Simulation summary

| formula | space group | system | theory | remark | result | expt. |
|---|---|---|---|---|---|---|
| FeCoSi | Pnma | (101) surface | r²SCAN | - | work function 4.62 eV | - |
| (20-1)-oriented TiNi6Zn5 surface | P2/m | no spin | r²SCAN | - | work function 4.79 eV | - |
| Y3BiO6 | R-3 | start: r²SCAN | G0W0@r2SCAN | - | G0W0-corrected r2SCAN minimum direct band gap 4.40 eV; smallest vertical gap minus band gap by single-shot GW on r2SCAN orbitals 0.00 eV | - |
| Ba5Nb2O10 | Cmc21 | - | HSE06 | - | net magnetization 0.00 μB/atom | - |
| chalcopyrite MgGeAs2 | - | - | PBEsol | - | modulus of rigidity 25 GPa; elastic modulus (E) 65 GPa | - |
| In7Te10 | R32 | Li atom occupying an In lattice site (Li_In) | the study of a defect (r2SCAN+rVV10, against HSE06's band edges) | - | defect formation enthalpy at mid-gap E_F under the growth conditions most favourable to the defect 0.94 eV | - |
| Sc2Nb3Si3 | Cmcm | - | r²SCAN | - | modulus of rigidity 91 GPa; elastic modulus (E) 226 GPa | - |
| HoRuSi2 | P21/m | (10-1) surface | r²SCAN | - | γ_surf 1.78 J/m2 | - |
| ordered Hf0.5Ti0.5N | R-3m | - | r²SCAN | - | net magnetization 0.00 μB/atom | - |
| LaMg3Ru | Pnma | - | r²SCAN | - | volume per atom 23.3 Å^3/atom | - |
| (10-10)-oriented Au2InGa2 surface | P63/mmc | - | r²SCAN | - | γ_surf 0.81 J/m2 | - |
| Ag2InGaO4 | P2/m | - | r2SCAN+rVV10 | - | volume per atom 13.2 Å^3/atom | - |
| wurtzite AlN | P63mc | Na interstitial defect (Na_i) | r²SCAN | may include the filling of a band | Na binding energy (one added atom) -7.61 eV; voltage for inserting one sodium atom -7.61 V | - |
| InIrO4 | Cmmm | - | PBEsol | - | theoretical density 8.65 g/cm3; energy above the convex hull of competing phases 54 meV per atom; total DOS at the Fermi energy 0.35 per eV per atom | - |
| Hf7IrPd16Sn8 | Fm-3m | - | r²SCAN | - | net magnetization 0.00 μB/atom | - |
| PtTe2 | P-3m1 | - | rev-vdW-DF2 | - | formation energy from the elements -0.38 eV atom⁻¹ | formation enthalpy = -81 kJ/mol (powder, 298.15 K, calorimetry) |
| (20-25)-oriented alpha-Hg surface | R-3m | - | r2SCAN+rVV10 | - | work function 4.41 eV | Hg (solid, R-3m): work function = 4.49 eV (83 to 234 K, photoelectric threshold) |
| cubic BN | - | Ni atom occupying a B lattice site (Ni_B) | the study of a defect (r2SCAN, along one configuration coordinate) | - | full width at half maximum of the defect emission at 300 K 0.56 eV; defect electron-phonon coupling strength (Huang-Rhys S) 4.0 | - |
| (021)-oriented Ca2Pd3 surface | Cmce | - | r²SCAN | - | γ_surf 0.95 J/m2 | - |
| Ca2Pd9As3 | C2/c | - | r²SCAN | - | net magnetization 0.00 μB/atom | - |
| (102)-oriented Ta4GeB surface | P4/mcc | - | r²SCAN | - | work function 4.25 eV | - |
| (110)-oriented half-Heusler LaPtBi surface | - | - | r2SCAN+rVV10 | - | work function 3.42 eV | - |
| Zn4SeS3 | P-43m | - | a hybrid's calculation of manganese's light (HSE06 ΔSCF on r2SCAN+U's structure, scaled to measurement) | - | emission energy E_em of Mn²⁺ 2.09 eV | - |
| GaVO4 | Cmcm | - | r2SCAN+U+rVV10 | - | computed smallest direct band-gap energy E_g,dir 3.63 eV | - |
| V4SiC2 | Cmcm | (130) surface | r²SCAN | - | work function 4.47 eV | - |
| (100)-oriented Li2SrSnTe4 surface | I-42m | - | r²SCAN | - | ionization energy 5.99 eV | - |
| (01-11)-oriented ZnInON surface | P3m1 | - | r2SCAN+rVV10 | may be polar | γ_surf 1.71 J/m2 | - |
| (100)-oriented BiGa15N16 surface | Im-3m | - | r²SCAN | - | γ_surf 0.82 J/m2 | - |
| NbPdB | Cmcm | - | r2SCAN+rVV10 | - | modulus of rigidity 122 GPa; elastic modulus (E) 314 GPa | - |
| HgIn4As4Se | R3m | - | r2SCAN+rVV10 | - | theoretical density 6.09 g/cm3; energy above the convex hull of competing phases 10 meV per atom; cohesive energy 2.97 eV atom⁻¹ | - |
| (101)-oriented Zr4CuAl surface | I422 | - | r²SCAN | - | γ_surf 1.82 J/m2 | - |
| Ag2MoBr6 | R-3 | - | r2SCAN+rVV10 | - | bulk modulus 23 GPa | - |